Calculations on mercury gallium sulfide (HgGa₂S₄) (No. 40) with HSE06@PBE yield a calculated lowest direct band-gap energy E_dir of 1.614 eV. When HgGa2S4 (I-4) is measured, the smallest direct gap is 2.85 eV (single crystal, 300 K, approximate, onset of direct transitions, Schottky barrier photosensitivity spectrum).
Calculations on MgGeSi₂O₇ (No. 5) with r2SCAN+D3(BJ) yield a calculated lowest direct band-gap energy E_dir of 5.224 eV.
Calculations on β-Sn3N4 (P63/m) (-3% uniaxial strain along [0001]) with PBE0@PBE yield a calculated lowest direct band-gap energy E_dir of 1.970 eV. Experiment gives unstrained Sn3N4 (Fd-3m) a band gap of 1.6 eV (powder, soft X-ray absorption and emission spectroscopy).
Calculations on Mg2Zn3S5 (R3m) with DFT (r2SCAN) yield a calculated lowest direct band-gap energy E_dir of 2.993 eV.
With PBE0@PBE, we obtain for Ba₂BiTaO₆ (No. 148) a calculated lowest direct band-gap energy E_dir of 4.428 eV. Experiment gives Ba2BiTaO6 (R-3) a band gap of 3.2 eV (film, 40 nm, optical absorption).
With hybrid DFT (HSE06), we obtain for PbSnCSe (R3m) (at 2 GPa) a calculated lowest direct band-gap energy E_dir of 1.332 eV.
With HSE03, we obtain for GaAl2B3N6 (P3m1) (+3% shear strain between [11-20] and [1-100]) a calculated lowest direct band-gap energy E_dir of 4.790 eV.
Calculations on GaAlN2 (P3m1) with DFT (PBEsol) yield a calculated lowest direct band-gap energy E_dir of 2.245 eV.
With hybrid DFT (HSE06), we obtain for Ca₂H₃NO₆ (No. 189) a calculated lowest direct band-gap energy E_dir of 5.246 eV.
With hybrid DFT (HSE06), we obtain for a two-dimensional structure of germanium(II) selenide (GeSe) a calculated lowest direct band-gap energy E_dir of 1.264 eV.
Calculations on LaYS3 (P3m1) with GW (G0W0@PBE) yield a calculated lowest direct band-gap energy E_dir of 3.268 eV. When LaYS3 (P21/m) is measured, the band gap is 2.0 eV (at an unstated temperature).
With DFT (r2SCAN), we obtain for Ba2ZrPbO6 (Fm-3m) (-0.75% biaxial strain in the (111) plane) a calculated lowest direct band-gap energy E_dir of 2.876 eV.
Calculations on pyrite-type SnO2 (Pa-3) (at 8 GPa) with DFT (r2SCAN) yield a calculated lowest direct band-gap energy E_dir of 1.760 eV. Experiment gives SnO2 (P42/mnm) at ambient pressure a band gap of 3.5 eV (approximate).
With DFT (PBEsol), we obtain for AlBP₂ (No. 156) a calculated lowest direct band-gap energy E_dir of 1.217 eV.
Calculations on BAlN2 (Pmn21) with PBE0@PBE yield a calculated lowest direct band-gap energy E_dir of 6.693 eV.
Calculations on PbFe₂TiO₆ (No. 146) (+1% equibiaxial strain in (0001)) with PBE+U yield a calculated lowest direct band-gap energy E_dir of 1.655 eV.
Calculations on CdZnSnO₄ (No. 26) with r2SCAN+rVV10 yield a calculated lowest direct band-gap energy E_dir of 0.962 eV.
Calculations on wurtzite aluminium nitride (+3.6% axial strain along [112̄0] at fixed cross-section) with GW (G0W0@PBE) yield a calculated lowest direct band-gap energy E_dir of 5.034 eV. Measurements on unstrained AlN (wurtzite, P63mc) find a band gap of 6.2 eV (298 K).
Calculations on chalcopyrite AISe (No. 122) (under an applied pressure of 3 GPa) with LAK yield a calculated lowest direct band-gap energy E_dir of 0.811 eV. In the lab, AgInSe2 (chalcopyrite, I-42d) at ambient pressure shows a band gap of 1.24 eV (300 K).
With SCAN, we obtain for Cu2InGaO4 (P-3m1) (+1.5% uniaxial strain along [0001], other dimensions held) a calculated lowest direct band-gap energy E_dir of 1.324 eV.
Calculations on a two-dimensional structure of MoSSe with HSE06@PBE yield a calculated lowest direct band-gap energy E_dir of 2.341 eV.
Calculations on HfSnSi₂O₈ (No. 119) with MS2 yield a calculated lowest direct band-gap energy E_dir of 3.416 eV.
Calculations on Mg₃CdZn₄O₈ (No. 6) with HSE06@PBE yield a calculated lowest direct band-gap energy E_dir of 3.139 eV.
With hybrid DFT (HSE06), we obtain for ordered HfS₀.₅Se₁.₅ (No. 156) (-1% equibiaxial strain in (0001)) a calculated lowest direct band-gap energy E_dir of 1.969 eV. Experiment gives unstrained HfS0.5Se1.5 (alloy, P-3m1) a band gap of 1.35 eV (300 K, optical absorption edge).